Computed values

crystal  space group  functional  result  experimental value
L12 Cu₃Au  -  RPBE  lattice constant a 3.822 Å  a = 3.76 Å (Cu3Au type (L1_2))
K₄Ge(P₂S₆)₂  C2/c  r2SCAN  lattice constant a 12.310 Å; lattice constant b 7.940 Å; lattice constant c 23.455 Å; cell angle β 100.41 degrees  -
monoclinic lithium zirconate  -  optB86b-vdW  lattice constant a 5.349 Å; lattice constant b 9.059 Å; lattice constant c 5.383 Å; cell angle β 111.52 degrees  a = 5.422, b = 9.022, c = 5.419 Å (neutron powder diffraction, on the paper's own axes)
Heusler Ni₂TiIn  -  r2SCAN+rVV10  lattice constant a 6.045 Å  a = 6.098 Å (X-ray diffraction)